Simulation summary

AuCu3In4 (space group P2/m)
functional: PET-OMAD-S (machine-learned potential)
Voigt–Reuss–Hill shear modulus: 13.25 GPa
Young's modulus (Voigt–Reuss–Hill average): 37.69 GPa

monoclinic TiNbAs2Cl2 (space group P2/m, #10)
functional: SevenNet-l3i5 (machine-learned potential)
Voigt–Reuss–Hill shear modulus: 11.77 GPa
Young's modulus (Voigt–Reuss–Hill average): 29.13 GPa
largest normal-mode wavenumber at the simulation cell's Brillouin-zone center: 292.8 cm⁻¹
polycrystalline Poisson's ratio ν (Hill average): 0.237
longitudinal sound speed in the polycrystalline material: 2.666 km/s
speed of sound (shear waves, polycrystal): 1.565 km/s

HfVO4 (space group P21)
functional: CHGNet 0.3.0 (machine-learned potential)
remark: doubtful: it relaxed to a cell whose proportions differ from the given one's by over 8%
Voigt–Reuss–Hill shear modulus: 57.44 GPa
Young's modulus (Voigt–Reuss–Hill average): 153.9 GPa
polycrystalline Poisson's ratio ν (Hill average): 0.340
longitudinal sound speed in the polycrystalline material: 5.766 km/s
speed of sound (shear waves, polycrystal): 2.841 km/s
Debye temperature ΘD from the average sound velocity: 421.8 K

cubic Mn6FeNi (space group Pm-3, #200)
functional: r²SCAN
remark: doubtful
Voigt–Reuss–Hill shear modulus: 97.41 GPa
Young's modulus (Voigt–Reuss–Hill average): 263.9 GPa
elastic constant C11: 528.5 GPa
elastic constant C12: 189.8 GPa
elastic constant C44: 66.09 GPa
polycrystalline Poisson's ratio ν (Hill average): 0.355

rhombohedral MgZnO2 (space group R-3m, #166)
functional: rigid-ion Morse (force field)
Voigt–Reuss–Hill shear modulus: 106.8 GPa
Young's modulus (Voigt–Reuss–Hill average): 267.1 GPa
E − E(Cmmm, form 1): -122.0 meV per atom

bcc Cr
functional: PET-OMAD-S (machine-learned potential)
Voigt–Reuss–Hill shear modulus: 92.89 GPa
Young's modulus (Voigt–Reuss–Hill average): 247.6 GPa
elastic constant C11: 429.6 GPa
elastic constant C12: 155.4 GPa
elastic constant C44: 71.24 GPa
polycrystalline Poisson's ratio ν (Hill average): 0.333
experimental value: shear modulus 115 GPa (handbook value), Young's modulus 279 GPa (293 K), C11 350 GPa (single crystal, 293 K), C12 67.8 GPa (bcc, single crystal, 298 K), C44 100 GPa (bcc, single crystal, 300 K, adiabatic), Poisson's ratio 0.21 (bcc)

hexagonal RbGaTe2 (space group P63/mmc, #194)
functional: GGA-PBEsol
Voigt–Reuss–Hill shear modulus: 10.73 GPa
Young's modulus (Voigt–Reuss–Hill average): 28.94 GPa
elastic constant C11: 44.66 GPa
elastic constant C12: 32.09 GPa
elastic constant C13: 17.62 GPa
elastic constant C33: 62.77 GPa

LiMg2Pt (space group Fm-3m)
functional: PET-OMAD-S (machine-learned potential)
Voigt–Reuss–Hill shear modulus: 34.59 GPa
Young's modulus (Voigt–Reuss–Hill average): 89.40 GPa
elastic constant C11: 95.45 GPa
elastic constant C12: 59.89 GPa
elastic constant C44: 53.89 GPa
polycrystalline Poisson's ratio ν (Hill average): 0.292

GaB2P3 (space group P3m1)
functional: MACE-MPA-0 (machine-learned potential)
Voigt–Reuss–Hill shear modulus: 46.22 GPa
Young's modulus (Voigt–Reuss–Hill average): 121.6 GPa
elastic constant C11: 160.8 GPa
elastic constant C12: 62.77 GPa
elastic constant C13: 74.41 GPa
elastic constant C33: 273.8 GPa

rhombohedral Sn5Si3 (space group R3m, #160)
functional: GFN1-xTB (tight binding)
Voigt–Reuss–Hill shear modulus: 19.71 GPa
Young's modulus (Voigt–Reuss–Hill average): 53.49 GPa
elastic constant C11: 91.92 GPa
elastic constant C12: 49.84 GPa
elastic constant C13: 45.11 GPa
elastic constant C33: 96.42 GPa

rhombohedral Zn2SnSiO6 (space group R3, #146)
functional: rigid-ion Morse (force field)
Voigt–Reuss–Hill shear modulus: 67.83 GPa
Young's modulus (Voigt–Reuss–Hill average): 178.2 GPa
elastic constant C11: 325.8 GPa
elastic constant C12: 140.7 GPa
elastic constant C13: 67.97 GPa
elastic constant C33: 256.1 GPa

rhombohedral AgBiSbI (space group R3m, #160)
functional: DFT-LDA
remark: doubtful
Voigt–Reuss–Hill shear modulus: 13.74 GPa
Young's modulus (Voigt–Reuss–Hill average): 37.08 GPa
elastic constant C11: 69.78 GPa
elastic constant C12: 32.03 GPa
elastic constant C13: 31.02 GPa
elastic constant C33: 47.44 GPa

monoclinic Cs2SiS4 (space group C2/m, #12)
functional: PET-MAD-S 1.6 (machine-learned potential)
Voigt–Reuss–Hill shear modulus: 8.21 GPa
Young's modulus (Voigt–Reuss–Hill average): 20.88 GPa
polycrystalline Poisson's ratio ν (Hill average): 0.271
longitudinal sound speed in the polycrystalline material: 2.898 km/s
speed of sound (shear waves, polycrystal): 1.624 km/s
Debye temperature ΘD from the average sound velocity: 169.2 K

Nb
functional: GFN1-xTB (tight binding)
Voigt–Reuss–Hill shear modulus: 35.40 GPa
Young's modulus (Voigt–Reuss–Hill average): 95.01 GPa
elastic constant C11: 141.2 GPa
elastic constant C12: 79.63 GPa
elastic constant C44: 38.85 GPa
experimental value: shear modulus 37.5 GPa (bcc, polycrystal, 298 K), Young's modulus 105 GPa (293 K, isotropic aggregate), C11 242 GPa (bcc), C12 134.5 GPa (bcc, single crystal, 300 K), C44 28.7 GPa (bcc, single crystal, adiabatic)

beta-InSe (space group P63/mmc)
functional: r²SCAN+D3(BJ)-ATM
Voigt–Reuss–Hill shear modulus: 14.25 GPa
Young's modulus (Voigt–Reuss–Hill average): 36.11 GPa
relative total energy (R3m phase taken as zero): 0.21 meV per atom
polycrystalline Poisson's ratio ν (Hill average): 0.267

VFeIrGe (space group F-43m)
functional: SevenNet-l3i5 (machine-learned potential)
remark: not the ground state
Voigt–Reuss–Hill shear modulus: 49.24 GPa
Young's modulus (Voigt–Reuss–Hill average): 136.4 GPa
elastic constant C11: 229.1 GPa
elastic constant C12: 181.6 GPa
elastic constant C44: 79.86 GPa
polycrystalline Poisson's ratio ν (Hill average): 0.385

tetragonal In2SbAs (space group P-4m2, #115)
functional: GGA-PBEsol
Voigt–Reuss–Hill shear modulus: 21.86 GPa
Young's modulus (Voigt–Reuss–Hill average): 56.75 GPa
elastic constant C11: 80.30 GPa
elastic constant C12: 23.60 GPa
elastic constant C13: 36.95 GPa
elastic constant C33: 66.47 GPa

cubic CdZnGa4O8 (space group F-43m, #216), constrained to the CdZnIn4O8 lattice
functional: MACE-MPA-0 (machine-learned potential)
Voigt–Reuss–Hill shear modulus: 15.23 GPa
Young's modulus (Voigt–Reuss–Hill average): 42.24 GPa
elastic constant C11: 67.41 GPa
elastic constant C12: 59.22 GPa
elastic constant C44: 33.62 GPa
polycrystalline Poisson's ratio ν (Hill average): 0.386

trigonal Ta2GeC (space group P3m1, #156)
functional: SevenNet-l3i5 (machine-learned potential)
Voigt–Reuss–Hill shear modulus: 24.56 GPa
Young's modulus (Voigt–Reuss–Hill average): 69.49 GPa
elastic constant C11: 162.7 GPa
elastic constant C12: 90.40 GPa
elastic constant C13: 127.8 GPa
elastic constant C33: 282.9 GPa

triclinic ZrPbSi3Ge5 (space group P1, #1)
functional: PET-OMat-S (machine-learned potential)
Voigt–Reuss–Hill shear modulus: 20.00 GPa
Young's modulus (Voigt–Reuss–Hill average): 53.39 GPa
polycrystalline Poisson's ratio ν (Hill average): 0.335
longitudinal sound speed in the polycrystalline material: 3.812 km/s
speed of sound (shear waves, polycrystal): 1.901 km/s
Debye temperature ΘD from the average sound velocity: 225.3 K

PtAu (space group P-6m2)
functional: EAM (force field)
Voigt–Reuss–Hill shear modulus: 36.75 GPa
Young's modulus (Voigt–Reuss–Hill average): 104.2 GPa
E − E(CuPt-type): 3.41 meV per atom
polycrystalline Poisson's ratio ν (Hill average): 0.417
longitudinal sound speed in the polycrystalline material: 3.578 km/s
speed of sound (shear waves, polycrystal): 1.348 km/s

HfPtSe4 (space group P2/m)
functional: PBE+D3(BJ)
Voigt–Reuss–Hill shear modulus: 22.62 GPa
Young's modulus (Voigt–Reuss–Hill average): 56.87 GPa
polycrystalline Poisson's ratio ν (Hill average): 0.257

cubic VO (space group Pm-3m, #221), constrained to the NbO lattice
functional: MACE-MPA-0 (machine-learned potential)
Voigt–Reuss–Hill shear modulus: 43.54 GPa
Young's modulus (Voigt–Reuss–Hill average): 116.0 GPa
elastic constant C11: 140.8 GPa
elastic constant C12: 101.8 GPa
elastic constant C44: 73.87 GPa
polycrystalline Poisson's ratio ν (Hill average): 0.332

Li4AsH (space group I41/a)
functional: PET-MAD-S 1.6 (machine-learned potential)
Voigt–Reuss–Hill shear modulus: 15.00 GPa
Young's modulus (Voigt–Reuss–Hill average): 38.06 GPa
elastic constant C11: 37.67 GPa
elastic constant C12: 21.00 GPa
elastic constant C13: 15.84 GPa
elastic constant C33: 72.32 GPa

cubic SnHfO3
functional: MACE-MPA-0 (machine-learned potential)
Voigt–Reuss–Hill shear modulus: 71.31 GPa
Young's modulus (Voigt–Reuss–Hill average): 187.0 GPa
elastic constant C11: 312.6 GPa
elastic constant C12: 91.59 GPa
elastic constant C44: 52.80 GPa
polycrystalline Poisson's ratio ν (Hill average): 0.311

Cs2RbInF6 (space group Fm-3m)
functional: GGA-PBEsol
Voigt–Reuss–Hill shear modulus: 10.87 GPa
Young's modulus (Voigt–Reuss–Hill average): 29.40 GPa
elastic constant C11: 71.66 GPa
elastic constant C12: 14.11 GPa
elastic constant C44: 4.87 GPa

Ta3NiC4 (space group Immm)
functional: PET-OMat-S (machine-learned potential)
Voigt–Reuss–Hill shear modulus: 143.3 GPa
Young's modulus (Voigt–Reuss–Hill average): 370.0 GPa
polycrystalline Poisson's ratio ν (Hill average): 0.291
longitudinal sound speed in the polycrystalline material: 6.128 km/s
speed of sound (shear waves, polycrystal): 3.328 km/s
Debye temperature ΘD from the average sound velocity: 506.1 K

CoCu (space group R-3m)
functional: MACE-MPA-0 (machine-learned potential)
Voigt–Reuss–Hill shear modulus: 76.98 GPa
Young's modulus (Voigt–Reuss–Hill average): 201.4 GPa
relative total energy (C2/m phase taken as zero): -0.92 meV per atom
polycrystalline Poisson's ratio ν (Hill average): 0.308
longitudinal sound speed in the polycrystalline material: 5.591 km/s
speed of sound (shear waves, polycrystal): 2.944 km/s

cubic LiAgGa2 (space group Fm-3m, #225)
functional: MACE-MPA-0 (machine-learned potential)
Voigt–Reuss–Hill shear modulus: 9.01 GPa
Young's modulus (Voigt–Reuss–Hill average): 25.58 GPa
elastic constant C11: 53.73 GPa
elastic constant C12: 53.11 GPa
elastic constant C44: 28.54 GPa
polycrystalline Poisson's ratio ν (Hill average): 0.420

cubic KAgSiF6 (space group F-43m, #216)
functional: PBE+D3(BJ)
Voigt–Reuss–Hill shear modulus: 13.88 GPa
Young's modulus (Voigt–Reuss–Hill average): 37.97 GPa
elastic constant C11: 83.05 GPa
elastic constant C12: 30.52 GPa
elastic constant C44: 8.79 GPa

iodargyrite (AgI)
functional: DFT-LDA
Voigt–Reuss–Hill shear modulus: 5.37 GPa
Young's modulus (Voigt–Reuss–Hill average): 15.44 GPa
elastic constant C11: 47.86 GPa
elastic constant C12: 38.03 GPa
elastic constant C13: 35.43 GPa
experimental value: shear modulus 4.39 GPa (wurtzite, 298 K, Hill average of measured single-crystal constants, ultrasonic pulse), Young's modulus 12 GPa (β), C11 29.3 GPa (wurtzite, 298 K), C12 21.3 GPa (wurtzite, 298 K), C13 19.6 GPa (wurtzite, 298 K)

K2BiNbO6 (space group Fm-3m)
functional: GGA-PBEsol
Voigt–Reuss–Hill shear modulus: 97.56 GPa
Young's modulus (Voigt–Reuss–Hill average): 239.8 GPa
elastic constant C11: 336.8 GPa
elastic constant C12: 52.95 GPa
elastic constant C44: 75.61 GPa
polycrystalline Poisson's ratio ν (Hill average): 0.229